First-principles data

formula  symmetry  case  theory  result  measured
MgZnSn2O6  No. 146  -  GGA-PBEsol  a-axis length 5.293 Å; lattice parameter c 14.10 Å; density ρ 6.161 g/cm3; average nearest-neighbor distance 2.038 Å; mean nearest-neighbour (NN) distance of tin for a coordination number of 6 2.089 Å  -
tin disulfide (SnS2)  -  sheet  GGA-PBEsol  a-axis length 3.644 Å; average nearest-neighbor distance 2.570 Å; height difference Δz between the highest and lowest atoms 2.950 Å; mean nearest-neighbour (NN) distance of sulfur for a coordination number of 3 2.570 Å  -
La2SO6  No. 15  -  GGA-PBE  a-axis length 14.47 Å; b 4.316 Å; lattice parameter c 8.447 Å; density ρ 5.349 g/cm3; average nearest-neighbor distance 1.891 Å; β angle of the conventional unit cell 107.1 degrees  a = 14.362, b = 4.288, c = 8.391 Å (single crystal, single-crystal diffraction, on the paper's own axes), density = 5.58 g/cm³ (X-ray density)
hexagonal GST-147  -  Ti_Sb defect (site 1 of 2), dopant: Ti, 8.33%  rev-vdW-DF2  a-axis length 4.285 Å; lattice parameter c 23.55 Å; ⟨d_NN⟩ (dopant site, 6-fold coordination) 2.858 Å; change in cell volume per atom -1.323 %  -